Q: What does PET-OMAD-S (machine-learned potential) give for Y3In2Al2GaN8 (space group No. 8) (+1.2% [100] uniaxial strain)?
A: The cell volume per atom is 12.0 Å3/atom.

Task: estimate the DFT (PBEsol) result for the V-W compound VW2 (space group No. 69).
Answer: cell volume per atom 14.9 Å3/atom

Task: estimate the rev-vdW-DF2 result for CrMnP2S6 (space group No. 5) ((001) in-plane biaxial strain of +1.5%).
Answer: cell volume per atom 19.3 Å3/atom

Task: estimate the DFT (PBEsol) result for Na3MnCPO7 (space group P21/m) (+2% uniaxial strain along [001]).
Answer: cell volume per atom 12.0 Å3/atom
As measured, unstrained Na3MnCPO7 (P21/m) has a volume of 12.04 Å³/atom (diffraction).

Q: What does DFT (r2SCAN) give for vanadium titanium silicide (VTiSi) (space group No. 216) (remark: doubtful)?
A: The cell volume per atom is 18.2 Å3/atom.

Q: What does DFT (PBEsol) give for BaMnPAs (space group No. 139) ((110) in-plane biaxial strain of +1.6%)?
A: The cell volume per atom is 22.7 Å3/atom.

Q: What does SevenNet-l3i5 (machine-learned potential) give for molybdenum ruthenium nickel silicide (Mo3RuNi2Si3) (space group No. 156) ((0001) in-plane biaxial strain of +1%)?
A: The cell volume per atom is 15.0 Å3/atom.

Task: estimate the PET-OMat-S (machine-learned potential) result for ordered Sn0.5Ge0.25Si0.25 (space group No. 156) (at p = 1.5 GPa).
Answer: cell volume per atom 28.2 Å3/atom

Q: What does DFT (r2SCAN) give for PbZn2SeTe2 (space group No. 8)?
A: The cell volume per atom is 30.8 Å3/atom.

Q: What does DFT (PBE) give for the Er-Pr-Ni-Al compound Er4PrNi3Al12 (space group No. 166)?
A: The cell volume per atom is 18.7 Å3/atom.

Q: What does PBE+U give for sodium cobalt vanadium oxide (Na2CoV2O7) (space group No. 113)?
A: The cell volume per atom is 15.3 Å3/atom.

Q: What does PET-OMat-S (machine-learned potential) give for wurtzite indium antimonide ((11-20) in-plane biaxial strain of +1%)?
A: The cell volume per atom is 37.0 Å3/atom.
Experimentally, unstrained InSb (F-43m) has a volume of 33.85 Å³/atom (diffraction).